Simulation summary

With PBE+D3(BJ), we obtain for Mg3Cd2Zn3Se8 in Cmm2 a harmonic average of the effective mass of holes over crystal directions of 0.327 mₑ.
With PBE, we obtain for zinc-blende BP a calculated smallest valence-to-conduction band gap at the same k-point of 3.393 eV. In experiments on BP (F-43m), the smallest direct gap is 4.25 eV (film, photo- and electroreflectance).